Calculated properties

Na₂FeF₄ [Cmmm]
functional: HSE06
computed Eg^dir: 3.93 eV

KAuSe₂ [P4/mbm]
functional: HSE06
computed Eg^dir: 1.82 eV

potassium hexafluorotantalate [R3̄]
functional: r²SCAN0
computed Eg^dir: 9.99 eV
mass density: 4.65 g/cm^3
ΔE vs. competing phases: -38 meV per atom

RbTaS3 [Pna21]
functional: HSE06
computed Eg^dir: 0.94 eV

Li2CuN [P6/mmm]
functional: HSE06
computed Eg^dir: 1.08 eV

LiBiW2O8 [P2/c]
functional: r²SCANh
computed Eg^dir: 3.37 eV
computed band gap including spin-orbit coupling: 2.87 eV
mass density: 7.79 g/cm^3
ΔE vs. competing phases: 1 meV per atom

Ar₂NaIF₆ [Fm3̄m]
functional: HSE06
computed Eg^dir: 5.40 eV

alpha-NaFeO2-type SrHfN₂
functional: r²SCANh
computed Eg^dir: 1.83 eV
mass density: 8.58 g/cm^3
ΔE vs. competing phases: 14 meV per atom

Sr2Ca2Fe4O11 [C2]
functional: r²SCAN+U
computed Eg^dir: 1.06 eV

Sb₂SeS₂ [Cm]
functional: HSE06
computed Eg^dir: 1.56 eV
lab value: Sb2SeS2 (alloy, Pnma): band gap = 1.42 eV (film, optical transmission)

Tl₂Ag₃InTe₄ [Pmc2₁]
functional: HSE06
computed Eg^dir: 0.60 eV

EuSiSe3 [P21]
functional: r²SCAN+rVV10
computed Eg^dir: 0.72 eV

SrLaNI₂ [C2/m]
functional: HSE06
computed Eg^dir: 3.03 eV

K₃Ag₃Bi₂ [R3̄m]
functional: HSE06
computed Eg^dir: 1.58 eV

K₂AgNbS₄ [Fddd]
functional: HSE06
computed Eg^dir: 3.06 eV

FeScF6 [R-3]
functional: HSE06
computed Eg^dir: 5.61 eV